## trirutile CoSb<sub>2</sub>O<sub>6</sub>
r2SCAN+rVV10 results
spin moment of Co: 2.56 μB
experiment: ordered moment 3.3 μB (for Co, give or take 0.2, extrapolated to 0 K, by neutron diffraction)

## beta-NbPt<sub>3</sub>
r2SCAN+rVV10 results
volume: 15.5 Å³/atom
experiment: volume 15.35 Å³/atom (diffraction)

## CoP (space group No. 62)
HSEsol results
volume: 10.8 Å³/atom
experiment: volume 11.66 Å³/atom (diffraction)

## LiCrGe<sub>2</sub>O<sub>6</sub> (space group No. 14)
r2SCAN+rVV10 results
bulk modulus: 115 GPa